Computed values

[PBEsol] AuInSTe (I2₁2₁2₁): average volume per atom = 28 A^3/atom
[AM05] IrCoCuAl₃ (P4mm): average volume per atom = 13 A^3/atom
[r2SCAN-L] PdSbAs (Pmn2₁), +1.6% equibiaxial strain in (001): average volume per atom = 22 A^3/atom
[PBEsol] Na₂SnBr₄ (Cmmm): average volume per atom = 31 A^3/atom
[HISS] Ba₃Y (P6̄m2): average volume per atom = 54 A^3/atom
[r²SCAN] lithium tetrafluoroaurate (I4/mcm): average volume per atom = 12 A^3/atom [experimental value: LiAuF4 (C2/c): volume = 12.22 Å³/atom (diffraction)]
[optB86b-vdW] PdAu7 (Fm-3m): average volume per atom = 17 A^3/atom
[PBEsol] boron phosphide (P6̄m2): average volume per atom = 10 A^3/atom [experimental value: BP (F-43m): volume = 11.77 Å³/atom (diffraction)]